calciotantite (CaTa4O11); PBEsol; atomic volume 13 Å³/atom [expt.: volume = 12.84 Å³/atom (diffraction)]
B1 YbAs; r²SCAN+D4; atomic volume 24 Å³/atom [expt.: volume = 23.12 Å³/atom (diffraction)]